formula  space group  case  measured  theory  result
CH5NO2  Pc  -  -  r2SCAN+D3(BJ)  maximum distance from C to its first-shell neighbors 1.107 Å
CsAgAlF6  C2  on the lattice of RbAgAlF6  -  PBEsol  density of states within about 0.2 eV of the Fermi energy 0.670 states/eV per atom
MgSiO3  Ibam  -  MgSiO3 (Pbca): volume = 10.42 Å³/atom (diffraction)  PBEsol  cell volume per atom 14.1 A^3/atom
BaTiO$_{3}$ (barium titanium oxide)  #38  -  volume = 12.85 Å³/atom (diffraction)  CHGNet 0.3.0 (machine-learned potential)  cell volume per atom 13.6 A^3/atom